Computed values

With PBE, we obtain for the WRuO$_{4}$(100) surface [Cmmm] (6.8 Å film) an electron work function of 5.57 eV. Calculations on the (110) surface of CoCuAl2 [P4/mmm] (8.1 Å film) with PBEsol yield an electron work function of 4.79 eV. With PBE, we obtain for the MoPt2-type VPt$_{2}$(010) surface (5.7 Å film) an electron work function of 4.65 eV. Calculations on the (111) surface of Pd [Fm-3m] (8.9 Å film) with PBEsol yield an electron work function of 5.37 eV. In experiments on the (111) surface of Pd (Fm-3m), the work function is 5.55 eV ((111) face). Calculations on a sheet of FeSe [P4/nmm] (3 layers) with revPBE (remark: doubtful) yield an electron work function of 4.10 eV. Experimentally, FeSe (P4/nmm) has a work function of 5.05 eV (on the (001) face, by laser photoemission, on a cleaved crystal). With PW91, we obtain for the RuPb$_{2}$(100) surface [P4$_{2}$/mnm] (16.8 Å film) an electron work function of 3.95 eV. Calculations on the (100) surface of Pd2Au3Ag [C2/m] (9.3 Å film) with PBEsol (remark: doubtful) yield an electron work function of 5.22 eV. With PBE, we obtain for the (010) surface of W3Ge2Si4 [C2/m] (6.8 Å film) an electron work function of 4.21 eV. With optB88-vdW, we obtain for a (110) thin film of cobalt disilicide (about 9 Å thick, with V for the outermost Si) an electron work function of 4.86 eV. Calculations on a (0001) thin film of Fe$_{3}$Co$_{2}$ (about 8 Å thick ({111} on the underlying cubic axes)) with PBE yield an electron work function of 4.34 eV. Calculations on the β-tin(110) surface (4.1 Å film) with LDA yield an electron work function of 4.70 eV. In the lab, Sn (β (white), I41/amd) shows a work function of 4.42 eV (photoelectric). Calculations on the VWN$_{2}$(100) surface [Imm2] (5.7 Å film) with PBE yield an electron work function of 4.44 eV. With PBE+rVV10L, we obtain for the platinum(111) surface [Fm$\bar{3}$m] (20.6 Å film) an electron work function of 5.77 eV. In the lab, it shows a work function of 5.9 eV ((111) face, clean surface). With vdW-DF-cx, we obtain for a two-dimensional structure of carbon [R$\bar{3}$m] (1 layer) an electron work function of 4.42 eV. In the lab, C (graphene monolayer, P63/mmc) shows a work function of 4.4 eV (monolayer, UPS). Calculations on the AuZn(10$\bar{1}$0) surface [P6$_{3}$/mmc] (13.6 Å film) with RPBE yield an electron work function of 3.79 eV. With PBEsol, we obtain for a (001)-oriented surface of clinosafflorite (cobalt diarsenide) (5.3 Å film) an electron work function of 4.63 eV. With PBEsol, we obtain for the PtCuAl$_{4}$(101) surface [P4/mmm] (13.4 Å film) an electron work function of 4.33 eV. With PBEsol, we obtain for the Ta$_{2}$NbSi$_{6}$(001) surface [C222] (19.7 Å film) an electron work function of 4.24 eV. Calculations on the tetragonal tungsten disilicide(001) surface (15.6 Å film) with PBEsol yield an electron work function of 4.56 eV. Experimentally, WSi2 (I4/mmm) has a work function of 4.7 eV (approximate mid-value of reported values). With RPBE, we obtain for the niobium disulfide(001) surface [I4$_{1}$/amd] (9.5 Å film) an electron work function of 4.93 eV. Calculations on the titanium aluminide(010) surface [C2/m] (4.4 Å film) with r²SCAN yield an electron work function of 3.59 eV. With PBEsol, we obtain for the Ru$_{2}$IrNi$_{2}$Al$_{5}$(110) surface [P4mm] (8.4 Å film) an electron work function of 4.88 eV. With PBE, we obtain for the Fe$_{4}$Ni(001) surface [I4/mmm] (14.2 Å film) an electron work function of 3.88 eV. Calculations on the HfTiAg(100) surface [I4mm] (4.6 Å film) with PBEsol yield an electron work function of 3.77 eV.